Computed values

At the DFT-PBE level, Li$_{4}$AlGa$_{3}$O$_{8}$ in C2 shows a V/N of 11 Å3/atom.
According to DFT-PBE, WHfO$_{4}$ in Pmn2$_{1}$ has a V/N of 12 Å3/atom.
At the DFT-PBE level, Bi$_{2}$CdS$_{4}$ in I$\bar{4}$2d shows a V/N of 27 Å3/atom.
At the SCAN level, ZrHf$_{5}$C$_{6}$ in C2/m shows a V/N of 12 Å3/atom.
At the DFT-PBE level, CsCl-type ScRu shows a V/N of 17 Å3/atom. When it is measured, the volume is 16.43 Å³/atom (diffraction).
According to MACE-MPA-0+D3(BJ) (machine-learned potential), InGaZnO4 in Imma has a V/N of 12 Å3/atom.
According to DFT-PBE, CaCd$_{2}$As$_{2}$ in P$\bar{3}$m1 has a V/N of 25 Å3/atom. Experimentally, CaCd2As2 (P-3m1) has a volume of 23.99 Å³/atom (diffraction).
At the DFT-PBE level, half-Heusler TiPtGe in F$\bar{4}$3m shows a V/N of 18 Å3/atom.
According to DFT-PBE, SrAu$_{2}$O$_{4}$ in I4$_{1}$/a has a V/N of 15 Å3/atom. In the lab, it shows a volume of 13.88 Å³/atom (diffraction).
According to DFT (r2SCAN), In$_{2}$Si$_{2}$O$_{7}$ (indium pyrosilicate) in Fd$\bar{3}$m has a V/N of 10 Å3/atom. When In2Si2O7 (C2/m) is measured, the volume is 11.89 Å³/atom (300 K, diffraction).
According to DFT-PBEsol, MgZnGe$_{2}$O$_{6}$ in Cm has a V/N of 11 Å3/atom.
According to DFT-PBE, Cd$_{3}$Zn$_{2}$Se$_{4}$Te in Cm has a V/N of 28 Å3/atom.
According to PET-OMat-S (machine-learned potential), ZrTiO$_{4}$ (zirconium titanate) in P2$_{1}$/m has a V/N of 12 Å3/atom.
At the DFT-PBEsol level, ScGaO$_{3}$ in R3c shows a V/N of 11 Å3/atom.
At the DFT-PBEsol level, PdAu$_{4}$ in C2/m shows a V/N of 16 Å3/atom.
At the PET-OMat-S (machine-learned potential) level, Cd$_{3}$HgZnSe$_{5}$ in Cm shows a V/N of 29 Å3/atom.
At the PET-OMat-S (machine-learned potential) level, austenite (elemental iron) (remark: not the ground state) shows a V/N of 10 Å3/atom. In the lab, Fe (Fm-3m) shows a volume of 11.89 Å³/atom (diffraction).
According to DFT-PBEsol, cubic perovskite BiAlO$_{3}$ in Pm$\bar{3}$m has a V/N of 11 Å3/atom.
According to DFT (LDA), BPS$_{2}$O$_{2}$ in C2 has a V/N of 14 Å3/atom.
At the DFT-PBEsol level, ferroelectric lithium metaniobate shows a V/N of 11 Å3/atom. As measured, it has a volume of 10.61 Å³/atom (293 K, diffraction).
At the DFT-PBE level, LiAg in R$\bar{3}$m shows a V/N of 16 Å3/atom. Measurements on LiAg (Pm-3m) find a volume of 15.90 Å³/atom (diffraction).
According to vdW-DF, Ti$_{2}$TaVSi$_{4}$ in Pmmm has a V/N of 15 Å3/atom.
According to DFT-PBEsol, HfO$_{2}$ (hafnium(IV) oxide) in Pbca has a V/N of 11 Å3/atom. Experiment gives HfO2 (Pbca) a volume of 11.04 Å³/atom (diffraction).
At the PET-OMAD-S (machine-learned potential) level, InGaPSb in R3m shows a V/N of 27 Å3/atom.
According to PBE+D3(BJ), CuSnO$_{2}$ in P4mm has a V/N of 15 Å3/atom.
At the DFT-PBE level, Si$_{2}$GeC in P$\bar{4}$m2 shows a V/N of 15 Å3/atom.
According to DFT (LDA), Pb$_{3}$Sn$_{2}$S$_{2}$Te$_{3}$ in C2 has a V/N of 28 Å3/atom.
According to DFT-PBE, Ga$_{5}$As$_{2}$Sb$_{3}$ in R3m has a V/N of 27 Å3/atom.
According to LAK, Ta$_{3}$C$_{2}$N in R32 has a V/N of 12 Å3/atom.
According to DFT-PBEsol, InAl3O6 in Cm has a V/N of 11 Å3/atom.
According to DFT-PBEsol, Cd$_{2}$NF in R$\bar{3}$m has a V/N of 14 Å3/atom.
At the DFT-PBE level, rhombohedral lanthanum aluminium oxide shows a V/N of 11 Å3/atom. Experimentally, it has a volume of 10.85 Å³/atom (diffraction).